Benchmark for BaSbSe2F (P-1)

Volume
- expt.: 26.88 Å³/atom (293 K, diffraction)
- calculated, r²SCAN+rVV10: 27.06 Å³/atom